{"formula": "hcp Cu", "case": "biaxial ε_∥ = +0.75%, (101̄0) plane", "xc": "GFN1-xTB (tight binding)", "energy relative to the unstrained cell [meV/atom]": 0.570, "mean in-plane stress, positive in tension [GPa]": 0.664}
{"formula": "Nowotny–Juza AsLiZn", "xc": "MACE-MPA-0 (machine-learned potential)", "bulk modulus [GPa]": 60}
{"formula": "wurtzite AsGa", "case": "uniaxial strain ∥ [0001]: +1.2%", "xc": "MACE-MPA-0 (machine-learned potential)", "energy relative to the unstrained cell [meV/atom]": 1.317, "uniaxial stress, positive in tension [GPa]": 1.467}
{"formula": "SnPt2SSe5", "case": "sheet, +1% uniaxial strain in its plane, at right angles to a shortest lattice vector", "xc": "DFT (PBE)", "remark": "doubtful", "ionization potential [eV]": 5.57}
{"formula": "BaSrHf2O6", "sg": "Fm-3m", "case": "-0.8% biaxial strain in the (110) plane", "xc": "DFT (PBEsol)", "density [g/cm³]": 8.097, "mean distance to the nearest neighbour [Å]": 2.222, "shortest distance from O to its first shell of neighbours [Å]": 2.047, "longest distance from O to its first shell of neighbours [Å]": 2.061, "strain normal to the (110) plane [%]": 0.554}
{"formula": "hexagonal CW", "sg": "P6̄m2", "case": "applied [11̄00]–[112̄0] shear of +1.2%", "xc": "rev-vdW-DF2", "density of states within about 0.2 eV of the Fermi level [states/eV per atom]": 0.140, "energy relative to the unstrained cell [meV/atom]": 1.093, "shear stress [GPa]": 2.863}
{"formula": "B₂FeNi", "sg": "Amm2", "xc": "DFT (PBE)", "net moment [μB per atom]": 0.29}
{"formula": "O₄ScTa", "sg": "Cmc2₁", "xc": "DFT (PBEsol)", "remark": "doubtful", "hole mass (harmonic mean over directions) [m_e]": 1.408}
{"formula": "wurtzite CdO", "xc": "DFT (PBE)", "remark": "without LO-TO splitting", "top optical phonon [cm⁻¹]": 420, "observed": "CdO (rocksalt, Fm-3m): highest zone-centre phonon = 262 cm⁻¹ (infrared measurements)"}
{"formula": "Cd₂Cl₆Zn", "sg": "P3̄m1", "case": "+4.5% strain along [112̄0], no Poisson relaxation", "xc": "r²SCAN+D3(BJ)", "remark": "doubtful", "hole mass (harmonic mean over directions) [m_e]": 1.863}
{"formula": "MoS₄Zr", "case": "free-standing 2D crystal, isotropic in-plane strain of +2.4%", "xc": "optB88-vdW", "energy relative to the unstrained cell [meV/atom]": 15.18, "mean in-plane stress, positive in tension [N/m]": 2.869}
{"formula": "ordered Ba₀.₅Sr₀.₅Hf₀.₅Ti₀.₅O₃", "sg": "P4/mmm", "xc": "DFT (PBEsol)", "calculated band gap [eV]": 2.42}
{"formula": "N₂NbV", "sg": "Pmm2", "xc": "AM05", "density of states within about 0.2 eV of the Fermi level [states/eV per atom]": 0.137}
{"formula": "matlockite (PbFCl)", "sg": "P4/nmm", "case": "at 6 GPa", "xc": "DFT (PBE)", "hole mass (harmonic mean over directions) [m_e]": 0.832}
{"formula": "Al₂O₆PbSn", "sg": "I4̄2m", "xc": "AM05", "calculated smallest direct gap [eV]": 1.248}
{"formula": "ordered WS₀.₅Se₁.₅", "sg": "C2/m", "case": "+3% biaxial strain in (100), no Poisson relaxation", "xc": "r²SCAN+D3(BJ)", "energy relative to the unstrained cell [meV/atom]": 27.03, "mean in-plane stress, positive in tension [GPa]": 6.945}
{"formula": "ordered SnSSe₀.₅Te₀.₅", "sg": "P3m1", "xc": "PBE+D3(BJ)", "energy of formation [eV per atom]": -0.34}
{"formula": "Hg3S2Se", "sg": "P3m1", "case": "on the lattice of Cd3S2Se", "xc": "DFT (PBE)", "bulk modulus [GPa]": 56}
{"formula": "C₄NbTi₃", "sg": "Pmmm", "case": "biaxial ε_∥ = +2.4%, (001) plane", "xc": "AM05", "remark": "doubtful: the k-mesh, or the interpolation on it, may be too coarse", "density of states within about 0.2 eV of the Fermi level [states/eV per atom]": 0.257}
{"formula": "GaLiO₂", "sg": "P6₃/mmc", "xc": "DFT (PBE)", "calculated smallest direct gap [eV]": 2.846, "observed": "GaLiO2 (orthorhombic, Pna21): band gap = 5.6 eV"}
{"formula": "O₄Pb₂S₂SnZr", "sg": "I4/m", "xc": "DFT-LDA", "volume [Å³ per atom]": 16.3}
{"formula": "ordered Ga₁.₅Al₀.₅NP", "sg": "Cmm2", "case": "biaxial ε_∥ = +1.2%, (001) plane", "xc": "DFT (PBE)", "volume [Å³ per atom]": 16.2}
{"formula": "MoPtSe₂Te₂", "sg": "P3m1", "xc": "DFT-LDA", "density of states within about 0.2 eV of the Fermi level [states/eV per atom]": 0.457}
{"formula": "AsLi₂NPb", "sg": "P4/mmm", "case": "biaxial ε_∥ = -0.5%, (001) plane", "xc": "optB88-vdW", "calculated band gap [eV]": 0.00}